We ran LDA on tetragonal SRO in I4/mcm, tetragonal and found that its magnetic moment is 0.27 μB per atom. As measured, SrRuO3 (orthorhombic perovskite, Pnma) has a saturation moment per atom of 0.32 μB (single crystal, magnetization).